Formula	Symmetry	System	Method	Remark	Result	lab value
ZnGeS2	P4mm	-	optB88-vdW	-	DOS within ~0.2 eV of EF 0.144 states/eV per atom	-
Zr3MgSr4O10	I-4m2	-	PBE	-	calculated band gap Eg 0.00 eV	-
SnGe4Si	Imm2	(001) biaxial strain, ε = -2%	PBE	-	atomic volume 24.9 Å³/atom	-
Sn5Si3	P-43m	-	PET-OMat-S (machine-learned potential)	-	heat of formation 0.14 eV/atom	-
Ge3Si3N8	C2	(010) biaxial strain, ε = -1%	PET-OMat-S (machine-learned potential)	-	atomic volume 10.6 Å³/atom	-
In3NAs2	I-4m2	-	PET-OMat-S (machine-learned potential)	-	bulk modulus 62 GPa	-
SbVO4	Cmmm	-	r2SCAN	doubtful: it includes the strain energy of another functional's geometry	heat of formation -2.03 eV/atom	-
Si3Ge13	P3m1	-	HSE06	-	calculated band gap Eg 0.70 eV	-
NiRuGeSi	Pm	(001) biaxial strain, ε = -3%	PBE	-	maximum distance from Si to its first-shell neighbors 2.643 Å; (001) out-of-plane strain 2.849 %	-
rutile stannic oxide	P42/mnm	(001) biaxial strain, ε = +3%	MACE-MPA-0 (machine-learned potential)	-	frequency of the lowest Γ-point optical mode (negative values denote imaginary frequencies) 132.8 cm^-1	-
BaGe4	I4/mmm	-	PBE	-	heat of formation -0.25 eV/atom	-
GaIn4ScN6	C2/m	-	MACE-MPA-0 (machine-learned potential)	-	bulk modulus 167 GPa	-
BiSbSeTe2	-	sheet, +3% uniaxial strain along a shortest lattice vector	PBEsol	-	electron band mass 0.09 m_0	-
Pb2HfTiO6	I4mm	-	SevenNet-0 (machine-learned potential)	-	atomic volume 13.7 Å³/atom	-
BiZrBaNaO6	F-43m	-	HSE06@PBE	-	calculated min. direct gap 2.889 eV	-
Na4PNF2	P3m1	at 9 GPa	SevenNet-l3i5 (machine-learned potential)	-	atomic volume 13.3 Å³/atom	-
InGa5P3As3	P3m1	-	PET-OMat-S+D3(BJ) (machine-learned potential)	-	heat of formation -0.30 eV/atom	-
NbHfSr2O6	P4/mmm	-	PBE	-	atomic volume 13.9 Å³/atom	-
α-aluminium arsenate	-	-	PBE	-	lattice parameter a 5.141 Å; unit-cell parameter c 11.47 Å; density 3.149 g/cm3; mean nearest-neighbor separation 1.715 Å	a = 5.022, c = 11.215 Å (α-quartz structure, 173 K, diffraction), density = 3.36 g/cm³ (trigonal, 293 K, X-ray density)
CdPbSSe	Pmm2	-	PET-OMAD-S (machine-learned potential)	-	atomic volume 25.5 Å³/atom	-
AuCsSe	Cmcm	(001) biaxial strain, ε = +0.75%	r2SCAN	-	calculated band gap Eg 2.06 eV	-
CoZrP	P-62m	-	PBE	-	lattice parameter a 6.276 Å; unit-cell parameter c 3.709 Å; density 7.134 g/cm3; mean nearest-neighbor separation 2.470 Å	-
Mn (manganese metal)	Fm-3m	-	PET-OMat-S (machine-learned potential)	-	GH 60.37 GPa; E_Hill 142.9 GPa; second-order elastic constant C11 96.37 GPa; second-order elastic constant C12 64.56 GPa; second-order elastic constant C44 134.4 GPa; Poisson's ratio (Hill) 0.183	Mn (I-43m): shear modulus = 80 GPa; Mn (cubic): Young's modulus = 201 GPa; Mn (α, complex cubic, I-43m): Poisson's ratio = 0.24
GaS	-	sheet	PBEsol	-	E_vac − E_VBM 6.27 eV	-
CrSBr (chromium sulfur bromide)	Pmmn	FM ordering	PBE0	-	largest atomic spin magnetic moment 2.841 μB	CrSBr (orthorhombic FeOCl-type, Pmmn): ordered moment = 3.09 μB (for Cr, 1.8 K, neutron powder diffraction)
PtBe12	I4/mmm	under uniaxial strain of +2.25% in the [001] direction	r2SCAN	-	atomic volume 8.6 Å³/atom	-
BiLaNaI	P4/mmm	-	PBE+D3	doubtful	GH 17.39 GPa; E_Hill 44.83 GPa; second-order elastic constant C11 57.85 GPa; second-order elastic constant C12 46.41 GPa; second-order elastic constant C13 8.21 GPa; second-order elastic constant C33 78.72 GPa	-
Sb2OS2 (antimony oxysulfide)	-	two-dimensional crystal, +1.2% in-plane uniaxial strain perpendicular to the shortest lattice vector	MACE-MPA-0 (machine-learned potential)	-	strain energy per atom 0.418 meV atom⁻¹; uniaxial stress (tension positive) 0.261 N/m	-
CdLi	P4/mmm	in the unit cell of LiZn	PBE+D3(BJ)	-	DOS within ~0.2 eV of EF 0.248 states/eV per atom; average Fermi velocity 12.26 10⁵ m/s	-
NbTi3ZrN5	I4mm	(001) biaxial strain, ε = +1.2%	PBEsol	-	calculated band gap Eg 0.00 eV	-
RbCsSiBrI5	Imm2	-	GLLB-SC	-	electron band mass 0.36 m_0	-
WMoS4	P-6m2	(0001) biaxial strain, ε = +1%	GFN1-xTB (tight binding)	doubtful: it relaxed to a cell whose proportions differ from the given one's by over 8%; without LO-TO splitting	highest optical phonon frequency at Γ 438 cm^-1	-